Simulation summary

Sn2TiHfO8 (space group I-42m, no. 121) / mBJ / hole conductivity effective mass (directional harmonic mean): 3.362 m_e
Nb2TaVN4 (space group P3m1, no. 156) / GGA-PBEsol / atomic volume: 10.1 Å³/atom
Al2GaN3 (space group P6_3mc, no. 186) / r2SCAN+rVV10 (remark: doubtful: it includes the strain energy of another functional's geometry) / relative energy vs. the P3m1 ordering with 17% heteroatomic pairs: 0.806 meV atom⁻¹
ordered Si0.75Sn0.25 (space group P-4m2, no. 115) / GGA-PBE / calculated Eg^dir: 0.502 eV
Ba2TiZrO6 (space group P4/mmm), -1% uniaxial strain along [100] / r2SCAN meta-GGA / atomic volume: 13.7 Å³/atom
Cs2MnS2 (space group Ibam), +1.5% uniaxial strain along [001] / GGA-PBE / largest single-site spin moment (m_max): 4.082 Bohr magnetons
A15 trivanadium silicide, 8 GPa / DFT-LDA / density of states within about 0.2 eV of the Fermi energy: 1.485 states/eV per atom
In2NP (space group R3m, no. 160), cell parameters taken from In2NAs / r2SCAN meta-GGA / density of states within about 0.2 eV of the Fermi energy: 0.123 states/eV per atom
Ni3PtGeSi3 (space group Pm, no. 6) / GGA-PBEsol / a: 5.265 Å / lattice constant b: 3.421 Å / cell length c: 5.740 Å / density ρ: 8.481 g/cm^3 / average nearest-neighbor distance: 2.319 Å / conventional unit cell angle β: 90.17 deg
CuZr (space group Pm-3m), +2% biaxial strain in the (111) plane, other dimensions held / PET-MAD-S 1.6 (machine-learned potential) / E(ε) − E(0): 10.16 meV atom⁻¹ / mean biaxial stress (tension positive): 4.558 GPa
AlScBiN3 (space group P3m1, no. 156) / r2SCAN meta-GGA / density ρ: 7.421 g/cm^3 / average nearest-neighbor distance: 2.226 Å / a: 3.209 Å / cell length c: 8.105 Å / mean bond length between the Bi site and its 6 nearest neighbours: 2.516 Å
rock-salt yttrium nitride (space group Fm-3m, no. 225), -4.5% uniaxial deformation along [110] / GGA-PBEsol / atomic volume: 13.9 Å³/atom [lab value: unstrained YN (Fm-3m): volume 14.65 Å³/atom (diffraction)]